MgZnO2 (P3m1), -1.5% uniaxial strain along [0001] | HSE06@PBE | calculated smallest direct gap: 3.616 eV; vs observed: MgZnO2 (alloy, P63mc): band gap 4.5 eV (film)
rhombohedral PbGe (R-3m) | LDA | DOS within ~0.2 eV of EF: 0.463 states/eV per atom | mean Fermi speed: 9.722 10⁵ m/s
rhombohedral Sb2SeTe2 (R3m), uniaxial [11-20] strain of -1% | PBE+D3(BJ) | E_strain: 0.532 meV/atom | axial stress under uniaxial loading (tensile positive): -0.573 GPa
tetragonal AgFeVF6 (P42nm) | PBE+U | lattice constant a: 5.055 angstrom | c lattice constant: 9.959 angstrom
zinc-blende ZnS | r²SCAN | V/N: 19.6 Å3/atom; vs observed: volume 19.84 Å³/atom (diffraction)
tetragonal CuInS2 (I-42d), constrained to the CuInSe2 lattice | WC | calculated bandgap: 0.00 eV; vs observed: unstrained CuInS2 (chalcopyrite, I-42d): band gap 1.53 eV (300 K)
orthorhombic SnGe4Si (Imm2), under biaxial strain of +2% in the (001) plane, other dimensions fixed | HSE | calculated smallest direct gap: 0.201 eV
orthorhombic Nb3WO8 (Cmmm), -1% (010) biaxial strain | r²SCAN | largest Nb–ligand distance in the first coordination shell: 2.080 angstrom | out-of-plane strain normal to (010): 0.359 %
tetragonal NaAgSe (P4/nmm) | GGA-PBEsol | B0: 40 GPa
hexagonal CsCoZn3F9 (P-6c2) | PBE+U | highest spin moment of any atom: 2.800 μB
Cd2BiAsSe6 (P31m) | PET-OMat-S (machine-learned potential) | Voigt–Reuss–Hill shear modulus: 6.25 GPa | VRH-averaged elastic modulus E: 17.31 GPa | C11: 47.86 GPa | C12: 28.59 GPa | C13: 14.86 GPa | C33: 28.69 GPa
hexagonal WN2 (P63/mmc), uniaxial [0001] strain of +2.4% | GGA-PBE (remark: without LO-TO splitting) | top zone-centre optical mode: 1001 cm⁻¹
orthorhombic MnFePtNi (Pmmm) | GGA-PBEsol (remark: not the ground state) | net magnetization: 1.37 Bohr magnetons per atom
orthorhombic YSc2InN4 (Cmme) | PET-MAD-S 1.6+D3(BJ) (machine-learned potential) | V/N: 12.4 Å3/atom
trigonal GaB2N2Sb (P3m1) | r2SCAN+rVV10 | calculated bandgap: 0.00 eV
Ag5CuSn6 (P-3m1), -0.5% biaxial strain in the (0001) plane | vdW-DF-cx | V/N: 22.3 Å3/atom
tetragonal Sr3Hf2SnO9 (P4/mmm) | GGA-PBE | V/N: 14.1 Å3/atom
rhombohedral BaB2ZrO6 (R-3) | MACE-MPA-0 (machine-learned potential) | V/N: 13.7 Å3/atom; vs observed: BaB2ZrO6 (R3c): volume 13.07 Å³/atom (diffraction)
CsCl-type VMn | GGA-PBEsol | B0: 267 GPa
orthorhombic CdHgZnS3 (Imm2) | SevenNet-l3i5 (machine-learned potential) | B0: 56 GPa
trigonal InB5P2Sb4 (P3m1) | GGA-PBEsol | V/N: 17.9 Å3/atom
monoclinic In3PAsSb (Cm) | GGA-PBE | lattice constant a: 14.68 angstrom | cell length b: 4.423 angstrom | c lattice constant: 6.256 angstrom | crystal density: 5.170 g cm⁻³ | avg. NN distance rNN: 2.651 angstrom | conventional unit-cell parameter β: 115.2 degrees
rhombohedral GeC (R-3m), constrained to the SiC lattice | LDA | avg. NN distance rNN: 1.716 angstrom | average Ge-site bond length (3 nearest neighbors): 1.910 angstrom
corundum-type Ga2O3, +2.4% (0001) biaxial strain | WC | calculated bandgap: 2.32 eV; vs observed: unstrained Ga2O3 (α, corundum, R-3c): band gap 5.1 eV
ZnSc2S2Se2 (Cmm2) | GGA-PBE | formation energy from the elements: -1.33 eV atom⁻¹
cubic BaHg (Pm-3m) | PBE+D3 | C44: 17.90 GPa | ν (Hill average): 0.257 | vL (polycrystal): 2.406 km/s | transverse acoustic velocity vT in polycrystalline form: 1.377 km/s | Debye temperature ΘD from the average sound velocity: 138.1 K
monoclinic ordered CuIn0.5Al0.5O2 (P2/m) | GGA-PBE | calculated smallest direct gap: 1.032 eV
trigonal Ge7C (P3m1) | GFN1-xTB (tight binding) (remark: without LO-TO splitting) | top zone-centre optical mode: 525 cm⁻¹
GaAl2N3 (C222), at 7.5 GPa | LAK | calculated smallest direct gap: 4.486 eV; vs observed: GaAl2N3 (alloy, P63mc): band gap 4.87 eV (film, optical transmittance and reflectance)
tetragonal BaTiO3, uniaxial [001] strain of +1.6% | GGA-PBEsol | calculated smallest direct gap: 2.395 eV; vs observed: unstrained BaTiO3 (P4mm): smallest direct gap 3.05 eV (298 K, optical absorption)
orthorhombic ordered AlP0.25As0.75 (Pmm2), -0.8% (001) biaxial strain | PBEsol+D3(BJ) | V/N: 21.5 Å3/atom
tetragonal ordered Si2.5Ge1.5C (I-4m2), under biaxial strain of +3% in the (001) plane, other dimensions fixed | GFN1-xTB (tight binding) | DOS within ~0.2 eV of EF: 0.048 states/eV per atom | E_strain: 23.63 meV/atom | average in-plane stress (tensile positive): 6.838 GPa